{"formula": "HgPtTe2Cl2", "sg": "P3121", "case": "carriers: electrons", "xc": "DFT-HSE06", "HSE06 electron effective mass along the lightest direction [m0]": 0.25, "m_e* (HSE06, heaviest direction) [m0]": 0.58, "m*_DOS,e (HSE06) [m0]": 0.92, "assured conduction-band density of states effective mass at the HSE06 level [m0]": 0.79, "HSE06 Fermi surface complexity factor for electrons": 5.2, "assured N_v*K* for electrons (HSE06)": 3.9}
{"formula": "ScBiO4", "sg": "P2/c", "xc": "r2SCAN+rVV10", "density ρ [g/cc]": 7.04, "decomposition energy (negative if stable) [meV per atom]": 18, "cohesion energy [eV atom⁻¹]": 5.23}
{"formula": "Mo2SiAs", "sg": "P-6m2", "xc": "DFT-PBEsol", "bulk modulus [GPa]": 208}
{"formula": "K2BaYSe3Br", "sg": "P21/m", "xc": "DFT-r2SCAN", "density ρ [g/cc]": 3.97, "decomposition energy (negative if stable) [meV per atom]": 51, "cohesion energy [eV atom⁻¹]": 4.17}
{"formula": "ZnCuF4", "sg": "C2/m", "xc": "r2SCAN+U", "calculated band-gap energy [eV]": 2.90}
{"formula": "CaNi8F24", "sg": "R32", "xc": "DFT-r2SCAN", "net magnetization [μB/atom]": 0.30}
{"formula": "Ta2Sc2C3N", "sg": "I4/mmm", "xc": "DFT-r2SCAN", "ω_p,mid/ω_p,max (principal values)": 1, "flat-surface solar absorptance [%]": 55, "daylight transmittance at a film thickness of 10 nm [%]": 39, "plasmonic quality factor −ε_1/ε_2 at 633 nm": 0.00, "reflectance (633 nm) [%]": 34, "reflectance contrast between polarisations at 633 nm [points]": 5}
{"formula": "SnCs2P2", "sg": "Ibam", "xc": "DFT-r2SCAN", "net magnetization [μB/atom]": 0.00}
{"formula": "β-Ta", "sg": "P42/mnm", "xc": "anisotropic Eliashberg theory in r2SCAN", "T_c (anisotropic Eliashberg, r2SCAN) [K]": 3.2, "experiment": "Ta (Im-3m): superconducting temperature 4.48 K (zero field)"}
{"formula": "VMnPbO5", "sg": "Pbam", "case": "temperature: 300", "xc": "DFT-r2SCAN", "remark": "without scattering by spins", "r2SCAN-BTE phonon thermal conductivity at room temperature, maximised over all directions [W/(m·K)]": 2.33, "isotope-pure κ_ph at room temperature, averaged over directions (BTE, r2SCAN) [W/(m·K)]": 1.99, "lattice thermal conductivity κ_a at room temperature from r2SCAN BTE calculations [W/(m·K)]": 1.96, "lattice contribution to the thermal conductivity along b at room temperature (Boltzmann transport, r2SCAN meta-GGA) [W/(m·K)]": 1.66, "κ_L along c at room temperature (r2SCAN-BTE) [W/(m·K)]": 2.33}
{"formula": "RuTeSe", "sg": "Pmn21", "case": "wavelength: 670, thickness: 2500, diameter: 30, bias: 5, gap: HSE06, bands: semilocal", "xc": "a photodiode's simulation (drift-diffusion, with HSE06's gap and AMSET on r2SCAN's bands)", "PD bandwidth [GHz]": 4.98, "quantum efficiency at a wavelength of 670 nm [%]": 100, "bandwidth-efficiency product [GHz]": 4.97, "saturation current density J_sat [A/cm²]": 774.2}
{"formula": "alpha-GeTe", "sg": "R3m", "xc": "DFT-HSE06", "cell volume per atom [Å³ per atom]": 27.7, "experiment": "GeTe (Fm-3m): volume 27.16 Å³/atom (diffraction)"}